Task: estimate the PET-OMat-S (machine-learned potential) result for InAl4BN6 (P3m1).
Answer: mean atomic volume 11 Å^3/atom

Q: What does revPBE give for VCo<sub>2</sub>NiSi<sub>2</sub> (Pmc2<sub>1</sub>, orthorhombic)?
A: The density of states within about 0.4 eV of the Fermi energy is 0.902 states/eV per atom, the spin polarization near E<sub>F</sub> is 17.23 % and the maximum spin magnetic moment on a single atom is 0.881 μB.

Task: estimate the DFT (PBE) result for MnRhCd<sub>2</sub> (Fm-3m, cubic) (under 4.5 GPa pressure).
Answer: density of states within about 0.2 eV of the Fermi energy 0.607 states/eV per atom, mean carrier speed at the Fermi energy 4.604 10⁵ m/s, spin polarization near E<sub>F</sub> -29.09 % and maximum spin magnetic moment on a single atom 3.654 μB

Task: estimate the PET-OMat-S (machine-learned potential) result for Cd1 Ge3 Rh1 (I4mm).
Answer: c<sub>44</sub> 12.74 GPa, ν (Hill average) 0.412, v<sub>L</sub> (polycrystal) 3.611 km/s, transverse acoustic velocity v<sub>T</sub> in polycrystalline form 1.396 km/s and Θ<sub>D</sub> (elastic) 175.9 K

Q: What does HSEsol give for Cs<sub>2</sub>OsBr<sub>6</sub> (Fm-3m, cubic)?
A: The maximum spin magnetic moment on a single atom is 1.288 μB.

Q: What does DFT-LDA give for Ti2RuIrO8 (Cmm2) (-3% uniaxial strain along [010])?
A: The density of states within about 0.4 eV of the Fermi energy is 0.443 states/eV per atom and the maximum spin magnetic moment on a single atom is 0.000 μB.

Q: What does r2SCAN meta-GGA give for Cs2SnI6 (Fm-3m)?
A: The mean atomic volume is 46 Å^3/atom.
As measured, Cs2SnI6 (Fm-3m) has a volume of 43.67 Å³/atom (293 K, diffraction).

Q: What does DFT (PBE) give for Li<sub>2</sub>TaNbO<sub>6</sub> (C2/c, monoclinic) (remark: doubtful: it includes the strain energy of another functional's geometry)?
A: The enthalpy of formation is -2.6 eV per atom.